Formula	Space group	Case	measured	Method	Remark	Result
Al$_{2}$Cl$_{5}$F	I4/mmm	-	-	GGA-PBEsol	doubtful	hole mass (harmonic mean over directions) 0.793 m_e
ZrSnS$_{4}$	P3m1	point defect In$_{Sn}$, sublattice concentration 1/4	-	LDA	doubtful: the moment doesn't fit the electron count, so bands are partly filled on this k-mesh	net spin moment of the cell 0.562 μB; largest spin moment on one atom 0.058 μB
Cd$_{2}$P$_{2}$O$_{7}$	C2/m	-	-	GGA-PBE	-	hole mass (harmonic mean over directions) 1.652 m_e
Li$_{2}$Sn$_{5}$ (100) surface	P4/mbm	15.2-Å-thick slab	-	r²SCAN	-	density of states within about 0.2 eV of the Fermi level 0.314 states/eV per atom
orthorhombic NaO$_{4}$Cl	Cmcm	neutral point defect V$_{Na}$, supercell size: 36 atoms	-	GGA-PBEsol	-	mean outward shift of the defect site's first shell of neighbours 0.032 Å; largest shift of a host atom 0.073 Å
HfTiSn2S8	P3m1	neutral S-on-Sn antisite (site 2 of 2), 36-atom cell	-	HSEsol	-	calculated widest gap near the Fermi level 1.131 eV; calculated gap between filled and empty levels 1.131 eV
BN	P$\bar{6}$m2	nanosheet, 2L	BN (hexagonal (layered), P63/mmc): smallest direct gap = 6.42 eV (film, 300 K, photocurrent excitation spectroscopy)	HSE06@PBE	-	calculated smallest direct gap 5.955 eV
NaO$_{3}$Br	P2$_{1}$3	-	-	PBE+D4	-	hole mass (harmonic mean over directions) 8.170 m_e
Si$_{2}$CGe (11$\bar{2}$0) surface	R3m	5.1-Å-thick slab	-	GGA-PBEsol	doubtful: it includes the strain energy of another functional's geometry	surface energy 0.84 J/m²
t-ZrO$_{2}$ (100) surface	-	5.4-Å-thick slab	ZrO2 (tetragonal, P42/nmc): mean surface energy = 0.9 J/m² (powder, nanostructure, surface enthalpy, nanocrystalline, area from XRD crystallite size, oxide melt solution calorimetry)	rigid-ion Morse (force field)	doubtful	surface energy 2.53 J/m²
ordered Al$_{0.5}$In$_{0.5}$ScO$_{3}$	R3	-	-	PW91	-	electron effective mass 0.46 electron masses
MoS$_{2}$	-	point defect I$_{S}$ in a sheet, 7.14% I doping	-	HSE03	-	calculated widest gap near the Fermi level 1.373 eV; calculated gap between filled and empty levels 0.000 eV; net spin moment of the cell 1 μB; largest spin moment on one atom 0.353 μB
Ti$_{4}$Nb$_{3}$Al$_{9}$	P4/mmm	vanadium substituting for titanium (site 3 of 3), sublattice concentration 1/8	-	r²SCAN	-	lattice constant a 5.604 Å; lattice constant c 8.177 Å; mean distance from the doped site to its 12 nearest neighbours 2.799 Å; change in volume per atom -0.778 %
Ta3CN2	Imm2	Si substituting for C (site 2 of 2), 25% Si	-	r²SCAN	-	density of states within about 0.4 eV of the Fermi level 0.398 states/eV per atom
CaMg$_{2}$Sb$_{2}$	P$\bar{3}$m1	-	volume = 28.51 Å³/atom (diffraction)	GGA-PBEsol	-	volume 27.9 Å³ per atom
Ti$_{3}$HfCN$_{3}$	R3m	point defect Mo$_{Ti}$ (site 1 of 3), (0001)-oriented, in-plane biaxial strain of +4.5%, 1 of 12 sites doped	-	GGA-PBEsol	-	substitution energy 2.70 eV
ordered CoGe$_{0.25}$Si$_{0.75}$	R3	neutral point defect V$_{Si}$, supercell size: 32 atoms	-	r²SCAN	doubtful: the moment doesn't fit the electron count, so bands are partly filled on this k-mesh	net spin moment of the cell 5.555 μB; largest spin moment on one atom 0.953 μB
TaMoAs$_{2}$I$_{2}$	Cm	nanosheet, 2L	-	PBE+D3(BJ)	doubtful	work function 3.26 eV
Al$_{3}$BN$_{4}$	P$\bar{4}$2m	neutral point defect H$_{i}$, referenced to the elemental phases, 32 atoms per supercell, biaxial ε$_{∥}$ = +2.4% in (001)	-	PW91	doubtful: it includes the strain energy of another functional's geometry	formation energy 1.43 eV
VNiSi (110) surface	F$\bar{4}$3m	3.9-Å-thick slab	-	GGA-PBE	-	surface energy 1.96 J/m²
ordered Zn$_{0.5}$Cd$_{0.5}$O (110) surface	P4/mmm	11.5-Å-thick slab	-	r²SCAN	-	surface energy 0.58 J/m²
InAl$_{2}$BSb$_{4}$	R3m	point defect Be$_{B}$, sublattice concentration 1/4	-	LDA	-	lattice constant a 4.210 Å; lattice constant c 42.20 Å; mean distance from the doped site to its 4 nearest neighbours 2.526 Å; change in volume per atom 0.317 %
ordered Nb$_{0.5}$Ta$_{0.5}$SSe	-	nanosheet	-	WC	-	calculated band gap 0.00 eV
ordered Hf$_{0.5}$TiZr$_{1.5}$N$_{2}$	Cm	-	-	GGA-PBEsol	-	density of states within about 0.4 eV of the Fermi level 0.564 states/eV per atom; energy of mixing from Hf3Zr3N4 and Ti3Zr3N4 in the Cm structure 14.08 meV/atom
ordered Nb$_{0.25}$Ta$_{0.75}$O$_{2}$	P2/m	-	-	SevenNet-0 (machine-learned potential)	-	shear modulus (Hill average) 69.28 GPa; Young's modulus (Hill average) 187.4 GPa; highest zone-centre vibration of the computed cell 597.8 cm⁻¹
HfVSe$_{4}$	C2/m	nanosheet, layer count 1	-	rev-vdW-DF2	-	formation energy -0.89 eV per atom
monoclinic HfO2	P21/c	-	formation enthalpy = -1144.7 kJ/mol, or -3.9547 eV/atom (monoclinic, 298 K)	LDA	doubtful: it includes the strain energy of another functional's geometry	formation energy -4.00 eV per atom
ordered Si$_{0.5}$Ge$_{0.25}$Sn$_{0.25}$ (11$\bar{2}$0) surface	P3m1	H-terminated 6.2 Å slab	-	GGA-PBEsol	doubtful: it includes the strain energy of another functional's geometry	surface energy relative to the bulk and H2 molecules 0.220 J/m²
chalcopyrite CuGaSe$_{2}$	-	neutral point defect Cu$_{Se}$, supercell size: 32 atoms	-	LDA	doubtful	net spin moment of the cell 0.001 μB; largest spin moment on one atom 0.000 μB
V2AlC MAX phase	P63/mmc	neutral C-on-Al antisite, 32-atom cell	-	r²SCAN	-	density of states within about 0.4 eV of the Fermi level 0.579 states/eV per atom
Fe$_{4}$NiPd$_{3}$B$_{8}$	Cm	-	-	MACE-MPA-0 (machine-learned potential)	-	formation energy -0.15 eV per atom
InGa2Al3As3P3	P1	-	-	GGA-PBEsol	-	electron effective mass 0.11 electron masses